Simulation summary

Calculations on ZrTiGe₂Si₂ (C2) (+3% (001) biaxial strain, out-of-plane dimension fixed) with rSCAN yield a DOS near E_F (about ±0.2 eV) of 0.341 states/eV per atom. Calculations on HfReS3Se (P3m1) (on the lattice of MoReS3Se) with PBE+D3(BJ) yield a DOS near E_F (about ±0.2 eV) of 0.837 states/eV per atom. With GGA-PBEsol, we obtain for MnNiSSe (Pmc2₁) a DOS near E_F (about ±0.2 eV) of 0.425 states/eV per atom, a DOS spin polarization near E_F of 78.45 % and a largest atomic spin magnetic moment of 3.342 μB. Calculations on TaC (F-43m) with LAK yield a DOS near E_F (about ±0.2 eV) of 0.303 states/eV per atom and a mean magnitude of the group velocity on the Fermi surface of 7.873 10⁵ m/s. With GGA-PBE, we obtain for Ti₂GaC MAX phase (P6₃/mmc) (+1.8% [0001]/[11-20] shear strain) a DOS near E_F (about ±0.2 eV) of 0.345 states/eV per atom, an E(ε) − E(0) of 1.457 meV per atom and a τ_shear of 1.870 GPa. With PBE+D3, we obtain for Ga₃AsSb₂ (P3m1) (remark: doubtful) a DOS near E_F (about ±0.2 eV) of 0.036 states/eV per atom. With GGA-PBE, we obtain for HfWMo₂N₄ (P2/m) (+1.5% (100) biaxial strain, out-of-plane dimension fixed) a DOS near E_F (about ±0.2 eV) of 0.460 states/eV per atom, an E(ε) − E(0) of 11.56 meV per atom and an average of the two in-plane principal stresses (tension taken as positive) of 11.53 GPa. With GGA-PBE, we obtain for FePtPdNi (Pmmm) (biaxial ε_∥ = -3.6%, (001) plane) a DOS near E_F (about ±0.2 eV) of 0.852 states/eV per atom, a mean magnitude of the group velocity on the Fermi surface of 3.025 10⁵ m/s, a DOS spin polarization near E_F of -60.59 %, a largest atomic spin magnetic moment of 3.126 μB and an average of the two in-plane principal stresses (tension taken as positive) of -11.58 GPa. With DFT-LDA, we obtain for HfNbAlC (P-3m1) (on the lattice of TiNbAlC) a DOS near E_F (about ±0.2 eV) of 0.333 states/eV per atom. With DFT-LDA, we obtain for R8 Ge (R-3) a DOS near E_F (about ±0.2 eV) of 0.124 states/eV per atom and an energy difference ΔE with respect to the P63/mmc phase of 108.0 meV per atom. Calculations on PbGe (I-4m2) with RPBE yield a DOS near E_F (about ±0.2 eV) of 0.541 states/eV per atom and a mean magnitude of the group velocity on the Fermi surface of 11.27 10⁵ m/s. With GGA-PBEsol, we obtain for Pt₃RuSiGe₃ (Pm) a DOS near E_F (about ±0.2 eV) of 0.208 states/eV per atom. With rev-vdW-DF2, we obtain for SnWS₄ (P3m1) a DOS near E_F (about ±0.2 eV) of 0.230 states/eV per atom. Calculations on La₂FeAlO₆ (Fm-3m) (pressurized to 3 GPa) with GGA-PBEsol (remark: doubtful: the cells may be in different spin or electronic states, so their differences needn't come from the stated change) yield a DOS near E_F (about ±0.2 eV) of 0.704 states/eV per atom, a DOS spin polarization near E_F of -22.92 % and a largest atomic spin magnetic moment of 2.652 μB. Calculations on WTiCSi (R3m) with GGA-PBE yield a DOS near E_F (about ±0.2 eV) of 0.736 states/eV per atom and a mean magnitude of the group velocity on the Fermi surface of 3.836 10⁵ m/s. Calculations on TaW₇ (P2/m) with DFT-LDA yield a DOS near E_F (about ±0.2 eV) of 0.417 states/eV per atom. Calculations on MoNi (P4/mmm) (+0.8% biaxial strain in the (001) plane) with DFT-LDA yield a DOS near E_F (about ±0.2 eV) of 1.054 states/eV per atom, a mean magnitude of the group velocity on the Fermi surface of 3.925 10⁵ m/s, an E(ε) − E(0) of 1.284 meV per atom and an average of the two in-plane principal stresses (tension taken as positive) of 2.612 GPa. As measured, unstrained Ni0.5Pt0.5 (alloy, Fm-3m) has an ordered moment of 0.28 μB (for Ni, magnetic diffuse neutron scattering). Calculations on NiPt (R-3m) (+4.5% [0001]/[11-20] shear strain) with AM05 yield a DOS near E_F (about ±0.2 eV) of 1.542 states/eV per atom, a mean magnitude of the group velocity on the Fermi surface of 3.248 10⁵ m/s, a DOS spin polarization near E_F of -62.28 %, a largest atomic spin magnetic moment of 0.744 μB, an E(ε) − E(0) of 7.930 meV per atom and a τ_shear of 4.339 GPa. With LAK, we obtain for Sn2GeSi2 (R3m) (+1% biaxial strain in the (0001) plane) a DOS near E_F (about ±0.2 eV) of 0.018 states/eV per atom. With r²SCAN, we obtain for ScIn₃B₃ (R3m) (biaxial ε_∥ = +3%, (0001) plane) a DOS near E_F (about ±0.2 eV) of 0.346 states/eV per atom. With WC, we obtain for NaPb₃ (P4/mmm) (biaxial ε_∥ = -2.25%, (110) plane) (remark: doubtful) a DOS near E_F (about ±0.2 eV) of 0.517 states/eV per atom and a mean magnitude of the group velocity on the Fermi surface of 5.394 10⁵ m/s. Calculations on Li₃Ag (Fm-3m) (biaxial ε_∥ = +1.6%, (001) plane) with PBE+D3(BJ) yield a DOS near E_F (about ±0.2 eV) of 0.363 states/eV per atom, a mean magnitude of the group velocity on the Fermi surface of 7.630 10⁵ m/s, an E(ε) − E(0) of 0.440 meV per atom and an average of the two in-plane principal stresses (tension taken as positive) of 0.183 GPa. Calculations on Ge2Si3C3Sn2 (P3m1) with DFT-LDA yield a DOS near E_F (about ±0.2 eV) of 0.151 states/eV per atom. With LDA (VWN), we obtain for MnFe (P4/mmm) (remark: doubtful) a DOS near E_F (about ±0.2 eV) of 1.535 states/eV per atom and a mean magnitude of the group velocity on the Fermi surface of 3.117 10⁵ m/s.